Comparing methods with experiment: formation energy

HoPt (Pnma)
- calculated, r2SCAN: -1.427 eV/atom
- experiment: -243.5 kJ/mol, or -1.262 eV/atom (formation enthalpy, 298 K, high temperature calorimetry)

BiI3-type FeCl3
- calculated, r2SCAN: -1.094 eV/atom
- calculated, r²SCAN+U+rVV10: -1.055 eV/atom
- calculated, r²SCAN+U: -1.047 eV/atom
- experiment: -399.5 kJ/mol, or -1.035 eV/atom (formation enthalpy, molysite, 298.15 K)
- experiment: -399.49 kJ/mol, or -1.0351 eV/atom (formation enthalpy, 298.15 K)
- experiment: -391.2 kJ/mol, or -1.014 eV/atom (formation enthalpy, 298 K)

α-LiAlSi2O6
- calculated, PBEsol: -2.855 eV/atom
- calculated, LDA: -3.139 eV/atom
- calculated, HSE06: -2.901 eV/atom
- experiment: -3054 kJ/mol, or -3.165 eV/atom (formation enthalpy, 298.15 K, critical compilation of experimental data)
- experiment: -3047 kJ/mol, or -3.1576 eV/atom (formation enthalpy, α-spodumene, 298 K)
- experiment: -730.1 kcal/mol, or -3.166 eV/atom (formation enthalpy, α spodumene, 298 K)

MgCl2·6H2O (C2/m)
- calculated, r²SCAN+rVV10: -1.277 eV/atom
- calculated, r²SCAN+D3: -1.269 eV/atom
- experiment: -2499.6 kJ/mol for MgCl2(H2O)6, or -1.2336 eV/atom (formation enthalpy, monoclinic, 298 K)
- experiment: -596.4 kcal/mol for MgCl2(H2O)6, or -1.232 eV/atom (formation enthalpy, 298 K)
- experiment: -2499 kJ/mol for MgCl2(H2O)6, or -1.2334 eV/atom (formation enthalpy, bischofite, 298 K)